DFT results

r2SCAN predicts that lizardite-1T (Mg<sub>3</sub>Si<sub>2</sub>O<sub>5</sub>(OH)<sub>4</sub>) has a volume of 9.9 Å³/atom. Experimentally, it has a volume of 9.94 Å³/atom (diffraction).